First-principles data

LDA predicts that Cs<sub>4</sub>IrO<sub>4</sub> [C2/m] (remark: doubtful: the smearing may have much effect on the result) has a maximum local spin moment of 1.258 μB. r²SCAN predicts that EuCuSb [P63/mmc] has a maximum local spin moment of 6.925 μB. HSE06 predicts that the (100) surface of CaFeO2Cl [C2/m] (9.4 Å film) (remark: not the ground state) has a maximum local spin moment of 4.048 μB. r²SCAN gives Al<sub>V</sub> in palmierite-type strontium orthovanadate (25% Al) (remark: doubtful: the cell's symmetry or starting geometry may have kept it from a lower structure) a maximum local spin moment of 0.452 μB. HSE06 gives a slab model of the (11-20) surface of BaMoF<sub>6</sub> (about 11 Å thick (on the ordered crystal's own axes)) a maximum local spin moment of 1.733 μB. r²SCAN gives S<sub>Br</sub> (site 2 of 2) in Fr<sub>5</sub>AuBr<sub>4</sub> [Fmmm] (1 in 12) (remark: doubtful: two programs disagree under PBEsol) a maximum local spin moment of 0.882 μB. HSE06 gives a (0001)-oriented rhombohedral holmium oxyfluoride surface (6.3 Å film) a maximum local spin moment of 3.954 μB. rVV10 gives a 2D form of copper germanate [C2/m] (2 layers) (remark: not the ground state) a maximum local spin moment of 0.618 μB. r²SCAN predicts that TiMnO<sub>4</sub> [P2/c] (remark: not the ground state) has a maximum local spin moment of 2.603 μB. EV93 gives Ba<sub>3</sub>Gd<sub>4</sub>O<sub>9</sub> [R3] a maximum local spin moment of 6.758 μB. PBEsol gives a (110)-oriented CoPtNi<sub>2</sub>Al<sub>4</sub> surface [P4mm] (4.1 Å film) a maximum local spin moment of 0.767 μB. HSE12s predicts that Cs2TlMnCl6 [Fm-3m] has a maximum local spin moment of 4.398 μB. SCAN+rVV10 gives Sn<sub>Ta</sub> in rhombohedral double perovskite Ba<sub>2</sub>BiTaO<sub>6</sub> (1 in 4) a maximum local spin moment of 0.065 μB. HSE06 predicts that a (110)-oriented Cs<sub>4</sub>CrTe<sub>4</sub> surface [I-42m] (10.6 Å film) has a maximum local spin moment of 3.083 μB. HSE06 predicts that the (100) surface of CuTa2O6 [P-1] (14.6 Å film) (remark: not the ground state) has a maximum local spin moment of 0.776 μB. HSE06 predicts that a (11-20)-oriented Co<sub>3</sub>AgCu<sub>2</sub> surface [P3m1] (6.4 Å film) (remark: doubtful: the run may have ended in a false, metastable or unconverged electronic or spin state) has a maximum local spin moment of 2.237 μB. LDA predicts that chromium thiophosphate [C2/m] has a maximum local spin moment of 2.528 μB. When it is measured, the ordered moment is 2.8 μB (for Cr, 3 K, neutron powder diffraction). r²SCAN+rVV10 predicts that a 2D form of NiV<sub>2</sub>F<sub>12</sub> [P-1] (1 layer) has a maximum local spin moment of 1.754 μB. HISS predicts that TlNiGaF6 [P312] has a maximum local spin moment of 1.819 μB. LDA gives Mg2IrInO6 [R3] (remark: not the ground state; doubtful: the moment doesn't fit the electron count, so bands are partly filled on this k-mesh) a maximum local spin moment of 0.090 μB. r²SCAN gives the (110) surface of NiTeO4 [Imma] (4.3 Å film) (remark: not the ground state) a maximum local spin moment of 1.627 μB. LDA gives IrNi3Cu2 [P-3m1] (remark: doubtful) a maximum local spin moment of 0.230 μB. PBEsol gives a (11-20)-oriented BaMnP<sub>2</sub>Se<sub>8</sub> surface [P-3] (9.1 Å film) a maximum local spin moment of 3.058 μB. HISS predicts that erbium disilicate [C2/m] has a maximum local spin moment of 2.965 μB. In the lab, it shows an ordered moment of 6.61 μB (for Er, at 0.32 K, by neutron diffraction, on a powder). r²SCAN gives a neutral H interstitial in Fr2LuAgBr6 [Fm-3m] (30-atom cell) (remark: doubtful) a maximum local spin moment of 0.801 μB. HSE06 predicts that Sr<sub>3</sub>RuO<sub>5</sub> [Immm] has a maximum local spin moment of 0.272 μB. WC gives Mg<sub>6</sub>VZnO<sub>8</sub> [P4/mmm] a maximum local spin moment of 2.600 μB. HSE06 predicts that a 2D form of Fe<sub>2</sub>Ga<sub>2</sub>S<sub>5</sub> [P-3m1] (2 layers) (remark: not the ground state) has a maximum local spin moment of 3.626 μB. r²SCAN gives ZrNbCo<sub>4</sub> [F-43m] (remark: doubtful) a maximum local spin moment of 1.375 μB. HSE06 predicts that a neutral Ca vacancy in Ca3SiO5 [P63mc] (36-atom cell) has a maximum local spin moment of 0.671 μB. r²SCAN+rVV10 gives rhombohedral bismuth ferrite a maximum local spin moment of 3.874 μB. When it is measured, the ordered moment is 4.11 μB (rhombohedrally distorted perovskite, single crystal, for Fe). r²SCAN gives Ba<sub>2</sub>CuF<sub>6</sub> [Cmce] a maximum local spin moment of 0.751 μB.